DFT results

r2SCAN run on PbCuAsS3 (space group Pmn21), on the r2SCAN+D4 structure (remark: of the electrons alone, at long wavelengths) finished: refractive index = 2.93, birefringence = 0.0893
BEEF-vdW run on orthorhombic TlPbI3 (space group Cmcm) finished: formation energy = -0.7 eV per atom
HSEsol run on orthorhombic Fe2SiO4 (space group Pnma) finished: isotropic shear modulus = 52.8 GPa, isotropic Young's modulus = 142 GPa, isotropic Poisson's ratio = 0.341, elastic constant C11 = 183 GPa, elastic constant C12 = 104 GPa, elastic constant C13 = 105 GPa; vs observed: shear modulus 50.9 GPa (olivine, single crystal, 298 K, Hill average of single-crystal constants, resonance), Young's modulus 141 GPa (296 K, from the bulk modulus and Poisson's ratio measured by Chung), Poisson's ratio 0.336 (300 K, isotropic aggregate average, from elastic constants)
PBE run on hauerite (MnS2) finished: lattice constant a = 5.987 Å; vs observed: a = 6.101 Å (pyrite, 301 K, X-ray diffraction)